(100) GaCa surface (space group Cmcm, #63), 5.9 Å slab
functional: PW91
calculated band gap: 0.00 eV

Al3GaInAs5 (space group Imm2, #44)
functional: PET-OMAD-S (machine-learned potential)
volume: 23.9 Å³ per atom

(110) zinc-blende SiC surface, hydrogen-terminated film, 12.4 Å thick
functional: DFT-r2SCAN
calculated smallest direct gap: 2.198 eV
lab value: bulk SiC (3C, F-43m): smallest direct gap 6.0 eV (298 K)

(100) cotunnite-type CaH2 surface (space group Pnma, #62), 8.9 Å slab
functional: DFT-PBE
electron affinity: 2.25 eV

Ta2C (space group P-31m, #162)
functional: DFT (LDA)
volume: 13.4 Å³ per atom
lab value: Ta2C (P-3m1): volume 13.77 Å³/atom (293 K, diffraction)

(110) rock-salt ZrN surface, 4.8 Å slab
functional: SevenNet-0 (machine-learned potential)
surface energy: 2.31 J/m²

(001) Sn2CuAu surface (space group Pnnm, #58), 6.6 Å slab
functional: MACE-MPA-0 (machine-learned potential)
surface energy: 0.63 J/m²

AuCuIn8 (space group C222), (010) surface, 17.9 Å film
functional: PET-MAD-S 1.6 (machine-learned potential)
surface energy: 0.52 J/m²

Al2PAs (space group P3m1), Hg substituting for Al (next to 3 As and 1 P), 1 in 18
functional: DFT-PBEsol
lattice constant a: 3.935 Å
lattice constant c: 6.531 Å
mean distance from the doped site to its 4 nearest neighbours: 2.572 Å
change in volume per atom: 0.883 %

Sn5Si3 (space group P-43m, #215)
functional: GFN1-xTB (tight binding)
highest zone-centre vibration of the computed cell: 354.4 cm⁻¹
energy of mixing from Si and Sn in the Fd-3m structure: 147.5 meV/atom

Sr4Se3S (space group Pm-3m, #221)
functional: DFT-PBE
static dielectric constant: 12.5

(100) Rh2O3(II)-type In2O3 surface, 15.9 Å slab
functional: HSE06@PBE
ionization energy: 6.91 eV
lab value: In2O3 (Ia-3): ionisation energy 8.15 eV

(001) NaO3Br surface (space group P213, #198), 10.0 Å slab
functional: DFT-r2SCAN
mean distance to the nearest neighbour: 1.801 Å
distance between the film's outermost nuclei: 9.371 Å
shortest distance between two atoms: 1.646 Å

WAu (space group Pm-3m)
functional: RPBE
volume: 17.2 Å³ per atom

Al5P3Sb2 (space group R3m, #160), Al_Sb^× defect (site 2 of 2), calculated in a cell of 40 atoms
functional: WC
calculated gap between filled and empty levels: 0.000 eV

MoHfN2 (space group P-6m2, #187), V_Mo^× defect, 36-atom supercell, referenced to the pure elements
functional: DFT-PBE
formation energy: 2.07 eV

ZnIr2Si2 (space group P-3m1, #164), Ge_Si defect, 25% Ge substitution
functional: DFT-PBE
lattice constant a: 4.100 Å
lattice constant c: 5.279 Å
mean distance from the doped site to its 4 nearest neighbours: 2.491 Å
change in volume per atom: 0.866 %

NiFeP (space group P-62m, #189)
functional: DFT-PBEsol
lattice constant a: 5.704 Å
lattice constant c: 3.366 Å

GaInAsP (space group Pmc21, #26)
functional: HSE06@PBE
calculated smallest direct gap: 0.995 eV

NiCoMn2 (space group P4/mmm, #123)
functional: DFT-PBEsol
density of states within about 0.2 eV of the Fermi level: 0.861 states/eV per atom
mean Fermi velocity: 2.557 10⁵ m/s
spin polarisation near the Fermi level: 40.52 %
shear modulus (Hill average): 87.86 GPa
Young's modulus (Hill average): 227.4 GPa
elastic constant C11: 263.4 GPa

cubic SnSrO3
functional: DFT-PBEsol
lattice constant a: 4.055 Å
density: 6.332 g/cm³
mean distance to the nearest neighbour: 2.196 Å
mean distance from Sr to its 12 nearest neighbours: 2.868 Å
lab value: SnSrO3 (orthorhombic, Pnma): density 6.56 g/cm³ (powder, X-ray density)

MoSeTe (space group P63mc, #186), 2D form, 1 ML
functional: DFT (LDA)
remark: doubtful
electron affinity: 4.33 eV

BiSb5Se3Te6 (space group Cm, #8), 2D form, 1 ML
functional: HSE06@PBE
electron affinity: 4.15 eV

AlB3N4 (space group P-43m, #215)
functional: DFT-PBE
mean electronic relative permittivity: 4.699
long-wavelength refractive index (mean over directions): 2.168
birefringence (extraordinary less ordinary index): 0.000